Q: What does DFT-HSE06 give for T′-PdLa₂O₄ (No. 139)?
A: The computed band gap Eg is 0.57 eV.

Q: What does DFT-HSE06 give for Ta₂Sr₃Ba₃O₁₁ (No. 1)?
A: The cell volume per atom is 16.9 Å³/atom.

Task: estimate the DFT-r2SCAN result for ZnPt₂Sc (No. 225).
Answer: cell volume per atom 15.8 Å³/atom

Task: estimate the r2SCAN+rVV10 result for (H₃O)Br·H₂O (No. 26).
Answer: total magnetic moment per atom 0.00 μB per atom

Task: estimate the r2SCAN+U result for NiTlCsF₆ (No. 216).
Answer: ρ_calc 5.61 g cm⁻³ and E_compound − E_competing phases 80 meV per atom

Task: estimate the r2SCAN+rVV10 result for HgMnCl4 (R-3m).
Answer: enthalpy of formation -1.23 eV per atom

Measurements on Sb (R-3m) find a cohesive energy of 262.3 kJ/mol, or 2.719 eV per atom (enthalpy of atomization at 298 K). Measurements on Sb (α, R-3m) find a density of 6684 kg/m³, or 6.684 g/cm³ (293 K).
Q: What does DFT-PBE give for Sb (No. 213)?
A: The ρ_calc is 6.58 g cm⁻³, the E_compound − E_competing phases is 259 meV per atom, the energy of cohesion is 2.44 eV per atom and the density of states at the Fermi level is 0.55 per eV per atom.

Task: estimate the DFT-r2SCAN result for Bi₅Pr₄Li₂K₄ (No. 164) (remark: 4f moments left out).
Answer: total magnetic moment per atom 0.00 μB per atom

Task: estimate the HSE06+D3 result for PtPdI₄ (No. 20).
Answer: total magnetic moment per atom 0.00 μB per atom

Q: What does r2SCAN+rVV10 give for Cu₂NaSb₂ (No. 129)?
A: The total magnetic moment per atom is 0.00 μB per atom.

Q: What does GW (G₀W₀@r2SCAN) give for SnSr₂Te₃ (No. 44) (start: r²SCAN)?
A: The computed band gap Eg is 1.41 eV.

Task: estimate the DFT-r2SCAN result for OsRhCa₂O₆ (No. 14).
Answer: total magnetic moment per atom 0.00 μB per atom

Task: estimate the DFT-r2SCAN result for TiLaSbO₆ (No. 149).
Answer: optical dielectric constant calculated with r2SCAN 4.24

Q: What does r2SCAN+rVV10 give for InLiRb₂I₆ (No. 79)?
A: The cell volume per atom is 39.1 Å³/atom.

Task: estimate the DFT-r2SCAN result for PdPtCuZn (F-43m).
Answer: cell volume per atom 13.6 Å³/atom

Q: What does DFT-HSE06 give for Lu2Hf5O13 (C2)?
A: The computed band gap Eg is 5.73 eV.

Task: estimate the DFT-r2SCAN result for CuCs₃I₂F₃ (No. 2) (remark: the magnetic order is undecided).
Answer: total magnetic moment per atom 0.11 μB per atom

In experiments on Ni2K3O4 (Cmcm), the volume is 16.02 Å³/atom (diffraction).
Task: estimate the r2SCAN+rVV10 result for Ni₂K₃O₄ (No. 63).
Answer: cell volume per atom 15.6 Å³/atom

Q: What does r2SCAN+U give for V₂Ag₃F₁₄ (No. 12)?
A: The ρ_calc is 3.69 g cm⁻³.

Q: What does r2SCAN+rVV10 give for GdRbCs₂Cl₆ (No. 14) (remark: the crystal is unstable)?
A: The reaction energy for hydrolysis to HCl is 0.00 eV per H₂O.

Q: What does DFT-r2SCAN give for Pb2ZnWO6 (R-3)?
A: The ρ_calc is 9.88 g cm⁻³, the E_compound − E_competing phases is 47 meV per atom and the energy of cohesion is 4.99 eV per atom.

Task: estimate the r2SCAN+U result for Ni₁₅O₁₆ (No. 65).
Answer: ρ_calc 6.52 g cm⁻³ and density of states at the Fermi level 0.18 per eV per atom

Q: What does r2SCAN+D4 give for GeAsS (No. 156)?
A: The computed band gap Eg is 0.00 eV.

Task: estimate the r2SCAN+rVV10 result for BeLiN (No. 14).
Answer: B0 101 GPa